DFT results

Calculations on ordered Al0.25In0.75O in Amm2 with MACE-MPA-0+D3(BJ) (machine-learned potential) yield a bulk modulus of 89 GPa.
Calculations on Pd1 Pt1 Rh1 Ti1 in P-1 with r2SCAN yield a bulk modulus of 237 GPa.
Calculations on As2 Ba3 Ca3 P4 in P-62m with PET-OMat-S+D3(BJ) (machine-learned potential) yield a bulk modulus of 45 GPa.
Calculations on Al2 Ga1 In1 P2 Sb2 in P1 with PET-OMAD-S (machine-learned potential) yield a bulk modulus of 61 GPa.
Calculations on Au8 La1 Pt4 in I4/mmm with MACE-MPA-0 (machine-learned potential) yield a bulk modulus of 124 GPa.
With PBEsol, we obtain for Ag1 Pd2 Zn1 in P4/mmm a bulk modulus of 159 GPa.
With PBEsol, we obtain for Pd3 V1 in P63/mmc a bulk modulus of 215 GPa. In experiments on Pd3 V1 (I4/mmm), the bulk modulus is 180.3 GPa (ultrasonic sound velocities at 10 MHz).
With rev-vdW-DF2, we obtain for I2 Se1 Sr2 in C2/m a bulk modulus of 18 GPa.
Calculations on Ta5 Te4 in I4/m with MACE-MPA-0 (machine-learned potential) yield a bulk modulus of 22 GPa.
With r2SCAN, we obtain for AgGaSeSO8 in Cm (remark: doubtful: the cell is unstable against strain in DFT) a bulk modulus of 53 GPa.
With r2SCAN, we obtain for C1 O1 Zr4 in P2/m a bulk modulus of 146 GPa.
With r2SCAN, we obtain for Nb5 Ni2 V1 in P-4m2 a bulk modulus of 193 GPa.
With rVV10, we obtain for Ca1 Cl2 O2 Pb2 in C2/m a bulk modulus of 32 GPa.
With PBEsol, we obtain for Cu1 Ga3 Sc2 in P3m1 a bulk modulus of 96 GPa.
Calculations on Ba2Sr3CaO6 in C2 with rigid-ion Morse (force field) yield a bulk modulus of 72 GPa.
Calculations on Ba3 Mo1 O6 in C2/m with PBEsol yield a bulk modulus of 98 GPa.